Benchmark for NdOsO4 (Pna21)

Volume
- calculated, r2SCAN: 12.91 Å³/atom
- lab: 12.82 Å³/atom (diffraction)